According to GFN1-xTB (tight binding), B8 AlP has an arithmetic mean of the Voigt and Reuss shear moduli of 22.69 GPa, an E_Hill of 62.51 GPa, a second-order elastic constant C11 of 114.0 GPa, a second-order elastic constant C12 of 65.00 GPa, a second-order elastic constant C13 of 66.19 GPa and a second-order elastic constant C33 of 149.3 GPa. At the PET-OMat-S+D3(BJ) (machine-learned potential) level, chalcopyrite-type CuPN2 shows a formation energy of -0.29 eV per atom. According to PET-OMAD-S (machine-learned potential), HfRhPdAg (space group Pmmm) has an arithmetic mean of the Voigt and Reuss shear moduli of 81.89 GPa, an E_Hill of 213.1 GPa, a highest zone-center phonon frequency of the computed cell of 208.7 cm^-1, a ν (Hill average) of 0.301, a polycrystalline longitudinal sound velocity of 4.684 km s⁻¹ and a transverse acoustic velocity vT in polycrystalline form of 2.500 km s⁻¹. According to r2SCAN, KCuC2 (space group P4/mmm) has a formation energy of 0.17 eV per atom. At the LDA level, Mn4Al2InGa (space group P4/mmm) (1 + 1 superlattice) shows a mean density of states in a window of roughly ±0.4 eV centred on EF of 0.567 states/eV per atom, a spin polarization ratio near the Fermi energy of -36.41 % and a largest atomic spin magnetic moment of 2.655 μB. According to r2SCAN, Ca2Ir2In (space group Immm) has a theoretical VBM–CBM gap of 0.00 eV. According to PBEsol, PdNi2 (space group P-3m1) has a formation energy of 0.08 eV per atom. At the HSE06 level, Fr2ZnCdAs2 (space group P-6m2) (2 + 2 superlattice) shows a formation energy of -0.41 eV per atom. At the PBEsol level, TiPdAu (space group Cmmm) (1 + 1 superlattice) shows an average distance d_avg from Pd to the 10 nearest atoms of 2.769 Å. According to PET-OMat-S (machine-learned potential), CaCe3Se2S2 (space group Pmm2) (2 + 2 superlattice) has a volume of 24.9 Å^3/atom. At the LDA level, BaSrO4 (space group C2/m) (1 + 1 superlattice) (remark: doubtful: the cells may differ in a second way, such as a distortion that only some of them made, so their differences needn't come from the stated change) shows a theoretical VBM–CBM gap of 2.20 eV. At the BLYP level, Cu2ScAlO4 (space group R-3m) (1 + 1 superlattice) shows an average electron effective mass of 0.56 m_0. According to SevenNet-l3i5 (machine-learned potential), ZrTiNb4Cd2 (space group P-4m2) (1 + 1 superlattice) has an arithmetic mean of the Voigt and Reuss shear moduli of 23.52 GPa, an E_Hill of 66.88 GPa, a highest zone-center phonon frequency of the computed cell of 221.5 cm^-1, a ν (Hill average) of 0.422, a polycrystalline longitudinal sound velocity of 4.679 km s⁻¹ and a transverse acoustic velocity vT in polycrystalline form of 1.722 km s⁻¹. At the PBEsol level, CdSe (space group P63/mmc) shows a volume of 22.8 Å^3/atom. In the lab, CdSe (P63mc) shows a volume of 28.05 Å³/atom (diffraction). At the r2SCAN level, IrRh2Al3 (space group P4/mmm) shows a volumetric mass density of 9.991 g/cm3, a mean nearest-neighbour (NN) spacing of 2.579 Å, an a-axis length of 2.981 Å, a cell length c of 8.956 Å and an average distance d_avg from Al to the 8 nearest atoms of 2.583 Å. According to r2SCAN, AgLaPd2Al2 (space group P-3m1) has a volumetric mass density of 7.298 g/cm3, a mean nearest-neighbour (NN) spacing of 2.710 Å, an a-axis length of 4.393 Å, a cell length c of 6.992 Å and an average distance d_avg from Pd to the 10 nearest atoms of 2.880 Å. According to PBEsol, BaCaO4 (space group Cmmm) (1 + 1 superlattice) has a volume of 14.3 Å^3/atom. At the PBEsol level, ZnCd5S2Te4 (space group P3m1) shows a volume of 29.9 Å^3/atom. According to PBEsol, SnGeSe4 (space group P2221) (2 + 2 superlattice) has a transverse acoustic velocity vT in polycrystalline form of 1.315 km s⁻¹ and a Debye temperature (elastic) of 142.3 K. According to PET-OMat-S (machine-learned potential), MgLa2CoCd (space group P4/mmm) has a volume of 28.1 Å^3/atom. At the LDA level, NbGeO4 (space group P-421m) (2 + 2 superlattice) shows a mean density of states in a window of roughly ±0.4 eV centred on EF of 0.308 states/eV per atom. At the mBJ level, InGaP2 (space group P-421m) (2 + 2 superlattice) shows an average electron effective mass of 0.37 m_0. Measurements on InGaP2 (alloy, F-43m) find an electron mass of 0.092 m_e (film, optically detected cyclotron resonance). According to mBEEF, an atomically thin sheet of LuOBr (two layers, parallel, Br over O) has a conduction band minimum below the vacuum level of 3.19 eV. According to HSE06+D3(BJ), an atomically thin sheet of Ni2SnTe2 (two layers, turned 180°, Te over Sn) has a mean density of states in a window of roughly ±0.2 eV centred on EF of 0.429 states/eV per atom. At the rSCAN level, NbMo3 (space group P4/mmm) shows a mean density of states in a window of roughly ±0.4 eV centred on EF of 0.505 states/eV per atom. At the r2SCAN+SOC level, NbMo5 (space group C2/m) shows a mean density of states in a window of roughly ±0.4 eV centred on EF of 0.514 states/eV per atom. At the LDA level, an atomically thin sheet of InGaSSe2 (remark: doubtful) shows a VBM depth below vacuum of 5.02 eV. According to HSE06, Cu2C2N2SeS (space group Pc) (2 + 2 superlattice) has a hole effective mass (harmonic mean over directions) of 0.615 m_0. At the r2SCAN level, CdAs2 (space group I4122) shows a volume of 25.3 Å^3/atom. At the r2SCAN+D3(BJ) level, ZrTa2MoS8 (space group Cm) shows a volume of 19.8 Å^3/atom. At the PET-OMat-S (machine-learned potential) level, TaP (space group I41md) shows a formation energy of -0.92 eV per atom. According to r2SCAN, zeta′-Au5Sn has a formation energy of -0.01 eV per atom. As measured, it has a formation enthalpy of -34.8 kJ/mol (ζ′, hcp).